Simulation summary

TaAl6 (space group C2/m) was studied in PET-OMAD-S (machine-learned potential) (remark: without LO-TO splitting), where its top zone-centre optical mode equals 348 cm-1. Rb2Ag2HfS4 (space group C222) was studied in r2SCAN, where its m_h* (harmonic average over directions) equals 0.871 m_0, its Voigt–Reuss–Hill shear modulus equals 12.10 GPa, its Hill-averaged Young's modulus equals 31.30 GPa, its Poisson's ratio (Voigt–Reuss–Hill average) equals 0.294 and its v_L (polycrystal) equals 2.992 km s⁻¹. orthorhombic GaAlNi5Ca (space group #63) was studied in PET-OMat-S (machine-learned potential), where its bulk elastic modulus equals 110 GPa. tetragonal ordered Ta0.5Nb0.5MnNi2 (space group #123) (under uniaxial strain of -0.5% in the [001] direction) was studied in r2SCAN, where its DOS near E_F (about ±0.2 eV) equals 0.665 states/eV per atom, its near-E_F spin polarization equals -52.81 %, its maximum local spin moment equals 3.062 Bohr magnetons, its ΔE vs. the undeformed cell equals 0.220 meV atom⁻¹ and its longitudinal stress in uniaxial tension (+) or compression (−) equals -0.986 GPa. Within TM, SiO2 (space group P6322) (-2% uniaxial strain along [1-100]) is found to have a CBM effective mass of 0.58 m_0. Experimentally, SiO2 (amorphous) has an electron mass of 0.5 m_e (film, tunnelling effective mass, thermally grown thin oxide, Fowler-Nordheim tunnelling). tetragonal CuSrSeF (space group #129) (biaxially strained by +0.75% in the (001) plane) was studied in CHGNet 0.3.0 (machine-learned potential), where its volume per atom equals 18.8 Å³ per atom. As measured, unstrained CuSrSeF (P4/nmm) has a volume of 18.25 Å³/atom (diffraction). monoclinic Sn5PbS6 (space group #12) was studied in optB88-vdW (remark: doubtful: it includes the strain energy of another functional's geometry), where its ΔE_f equals -0.62 eV per atom. Within LDA, rhombohedral SnGa2ZnO6 (space group #146) is found to have a calculated minimum vertical band gap of 1.924 eV. Within PBEsol, rhombohedral Zr2LaNaO6 (space group #146) is found to have a frequency of the lowest Γ-point optical mode (negative values denote imaginary frequencies) of 111.0 cm-1, an average ε_∞ of 4.776, a static refractive index n(0) averaged over directions of 2.185 and an optical anisotropy Δn (n_e − n_o) of -0.052. Within rMS-RPBEl, PbTi2GeO6 (space group Fm-3m) (at 8 GPa) is found to have a volume per atom of 11.6 Å³ per atom. A15 PtMo3 (pressure: 10 GPa) was studied in LDA (VWN), where its DOS near E_F (about ±0.2 eV) equals 0.997 states/eV per atom. monoclinic ordered Sb2Se1.25S0.25Te1.5 (space group #8) (under uniaxial strain of +1.5% in the [100] direction) was studied in r²SCAN+D3(BJ), where its cell parameter a equals 40.40 Å, its b-axis length equals 4.128 Å, its lattice constant c equals 7.163 Å, its volumetric mass density equals 6.035 g/cc, its average distance from each atom to its closest neighbor equals 2.860 Å and its shortest center-to-vertex distance in the Se coordination polyhedron equals 2.748 Å. PbMoF6 (space group P312) was studied in PET-OMat-S (machine-learned potential), where its energy difference ΔE with respect to the R-3m phase equals -37.79 meV atom⁻¹. TiWRu3Co2Ni (space group I212121) (at 2 GPa) was studied in r2SCAN, where its DOS near E_F (about ±0.4 eV) equals 0.917 states/eV per atom. orthorhombic Mn2InYO7 (space group #74) was studied in HSEsol, where its total magnetic moment per atom equals 0.55 μ_B/atom. cubic KP6 (space group #221) was studied in HSE06, where its calculated band gap equals 0.00 eV.